DFT results

Crystal	Space group	Case	Functional	Remark	Result	measured
C15 HfZn2	Fd-3m	-	rev-vdW-DF2	-	mean atomic volume 16.2 Å^3/atom	volume = 16.34 Å³/atom (diffraction)
CO* → C* + O* on Mo(111)	-	-	rev-vdW-DF2	this method missed its lab check	energy barrier for the surface reaction from the adsorbed initial state 0.64 eV; apparent activation barrier, referenced to the gas-phase reactant -1.39 eV	-
Rh (rhodium)	Fm-3m, No. 225	randomly distributed substitutional P on Rh sites, c = 2.9/100 per lattice site, no phonons, direction-averaged	r2SCAN + Kubo-Greenwood on PBEsol geometries	not checked against measurements	residual electrical resistivity 11.4 μΩ·cm; residual resistivity per unit defect concentration 4.0 μΩ cm per % of sites	-
Si3N4	P63/m	β-Si3N4-type structure, in shear on (11-20) along [0001], other stresses relaxed	r2SCAN meta-GGA	not checked against measurements; the crystal gives way abruptly	engineering shear strain γ at the ideal shear strength 28 %	-
O adatom on a freestanding BiOCl monolayer	-	-	HSE06 hybrid DFT	the same atoms are lower as another defect; a charge between them is left out, and may be lower; such values missed their lab check	ε(+2/0) − E_v 0.97 eV; E_c − ε(+2/0) 2.80 eV; (+2/0) charge transition level relative to the vacuum level -7.21 eV	-
Bi 4-mer on monolayer hexagonal BN	-	no chemical reaction with the support	HSE06+D3(BJ)//r2SCAN+rVV10	the same calculation in r2SCAN+rVV10 missed its lab check	energy of the heaped or upright form less the flat-lying form -1.57 eV	-
aminated monoclinic HfO2(001), with 3.8 bridging NH2 and 3.8 bridging OH per nm²	-	etch step *Hf + *OH + HBr(g) → *Hf-Br + H2O(g) (HBr turning OH into H2O), 1.06 nm² cell	ωB97M-V//r2SCAN+rVV10	not checked against measurements; a lower path may exist; other bonds change too; the surface is metastable, as it has a lower form	reverse reaction barrier with the products still adsorbed 1.48 eV; overall energy barrier, desorption included (largest energy rise from any state to any later state) 2.35 eV	-
Σ79 (10 7 3)[-111] symmetric tilt grain boundary in fcc Cu	-	-	RPBE	not checked against measurements	work of separation into two free surfaces 1.92 J m⁻²	-